DFT results

| crystal | space group | system | functional | atomic volume [Å³/atom] | measured |
|---|---|---|---|---|---|
| NiBe4Al | F-43m | - | r2SCAN | 9.0 | - |
| LiMgI3 | #162 | - | r²SCAN+rVV10 | 33.9 | - |
| Ba2GdNbO6 double perovskite | #87 | - | r2SCAN | 15.4 | volume = 15.33 Å³/atom (diffraction) |
| K3SbSe4 | #36 | - | r²SCAN+rVV10 | 31.4 | K3SbSe4 (R3c): volume = 31.74 Å³/atom (diffraction) |
| monoclinic Y2O3 | #12 | - | r2SCAN | 13.8 | Y2O3 (Ia-3): volume = 14.81 Å³/atom (diffraction) |
| La2MgCu2 | #127 | - | r2SCAN | 24.7 | volume = 24.86 Å³/atom (diffraction) |
| Nd2NiPbSb | #25 | - | PBE | 27.7 | - |
| Ni5Zn3Ge2 | #166 | - | r2SCAN | 11.8 | - |
| BaGeSi3O9 | #40 | - | r2SCAN | 12.7 | - |
| GaAsO4 | #14 | - | r²SCAN+rVV10 | 9.4 | GaAsO4 (P3121): volume = 13.61 Å³/atom (173 K, diffraction) |
| Rb2BeTiO4 | #216 | - | r2SCAN | 15.6 | - |
| PbTi2O6 | #162 | - | r²SCAN+rVV10 | 11.3 | - |
| ZrAlSb | #129 | - | r2SCAN | 22.1 | - |
| BaSnAs2O6 | #166 | - | r2SCAN | 15.2 | - |
| tetragonal TaO(PO4) | - | - | r2SCAN | 11.9 | TaO(PO4) (P21/c): volume = 14.08 Å³/atom (diffraction) |
| Li3OBr antiperovskite | - | - | r2SCAN | 12.3 | volume = 13.35 Å³/atom (diffraction) |
| CuZnS2 | #156 | - | r2SCAN | 18.3 | - |
| Pt2Ag3Au4 | #12 | - | r²SCAN+rVV10 | 16.5 | - |
| tetragonal LaVO4 | #141 | - | r2SCAN | 15.2 | LaVO4 (P21/c): volume = 13.90 Å³/atom (293 K, diffraction) |
| LiGeBr3 | #148 | - | r²SCAN+rVV10 | 26.5 | - |
| La2NiSb | #62 | - | r²SCAN+rVV10 | 27.6 | - |
| CsAcO2 | #164 | - | r²SCAN+rVV10 | 23.4 | - |
| NbOBr2 | C2 | - | r²SCAN+D4 | 23.3 | - |
| SrSnF6 | R-3 | - | r2SCAN | 13.2 | - |
| La3ThCN3 | #221 | - | r2SCAN | 18.6 | - |
| MgBi2 | #64 | spin polarisation off | r2SCAN | 32.1 | - |
| KAcRh4As4 | Cmmm | - | r²SCAN+rVV10 | 20.1 | - |
| TbNi4Sn | #216 | - | r2SCAN | 14.3 | - |
| Rb2Ca2Mg3(CO3)6 | #148 | - | HSE06+D3 | 11.4 | - |
| B2SeS | #8 | - | rev-vdW-DF2 | 15.0 | - |
| Li2MgCl4 | #74 | - | r²SCAN+rVV10 | 19.8 | - |
| Ta4NbC5 | #87 | - | r2SCAN | 11.1 | - |